First-principles data

crystal; symmetry; system; measured; functional; volume [Å^3/atom]
rhombohedral dititanium nitride; R3̄m; under an applied pressure of 8 GPa; Ti2N (I41/amd) at ambient pressure: volume 12.58 Å³/atom (diffraction); r²SCAN; 12
hexagonal zinc telluride; P6₄22; uniaxial [11̄00] strain of -1.6%; unstrained ZnTe (F-43m): volume 28.22 Å³/atom (diffraction); PBEsol; 25
CsNaMg2As2; P4mm; -; -; r2SCAN+D4; 29
LaAgTe; P4/nmm; +1.5% uniaxial strain along [100]; -; PBEsol; 28
Ni2Ge; P63/mmc; -0.5% biaxial strain in the (11-20) plane; -; HISS; 11
Pb3MgGeTe5; R3m; -; -; PBEsol0; 30
rhombohedral WSTe; R3m; -; -; r2SCAN+D3(BJ); 21
trigonal Zn₄Cd₂Se₃Te₃; P3m1; -; -; r2SCAN+rVV10; 27
tetragonal AuCoBa₂N; P4/mmm; under an applied pressure of 1.5 GPa; -; SOGGA; 22
tetragonal ordered In₀.₅Al₀.₅P₀.₂₅As₀.₇₅; P4̄m2; -; -; PET-MAD-S 1.6+D3(BJ) (machine-learned potential); 25
tetragonal Sn₂CdBeAs₄; I4̄; -; -; PET-OMat-S+D3(BJ) (machine-learned potential); 25
rhombohedral AlSc₂Rb₃Sb₃H₃; R3; -; -; r2SCAN+D3(BJ)-ATM; 29
trigonal AsSCl; P3m1; -; -; HSE06+D3(BJ); 21
tetragonal In₃BN₂P₂; P4̄m2; +0.75% equibiaxial strain in (001); -; PBEsol; 17
BiInO3; Pnma; -; volume 13.99 Å³/atom (diffraction); r²SCAN; 14
L12 Pt3Ga; Pm-3m; -; Pt3Ga (P4/mbm): volume 14.76 Å³/atom (diffraction); HSE06; 15
Mg3ZnSi2O8; P-3m1; -; -; r²SCAN; 10
B19 PdTi; Pmma; -; PdTi (Pm-3m): volume 16.08 Å³/atom (diffraction); HISS; 15
trigonal AlPSiSe; P3m1; -; -; PBEsol+D3(BJ); 21
HfTiNbN3; I4mm; -; -; OFR2; 11
triclinic Sb₃AsN₄O₄; P1; -; -; LDA; 18
CsCl-type SrTe; Pm-3m; -; -; PET-OMAD-S (machine-learned potential); 32
hexagonal NbTa₅Te₆; P6̄2m; -; -; r²SCAN; 21
cubic AgAuYMg; F4̄3m; -; -; PET-OMAD-S (machine-learned potential); 20